Benchmark for U2Ir2In (P4/mbm)

Lattice constant c
- calculated, DFT (PBEsol): 3.457 Å
- experiment: 3.582 Å (X-ray diffraction)

Lattice constant a
- calculated, DFT (PBEsol): 7.599 Å
- experiment: 7.596 Å (X-ray diffraction)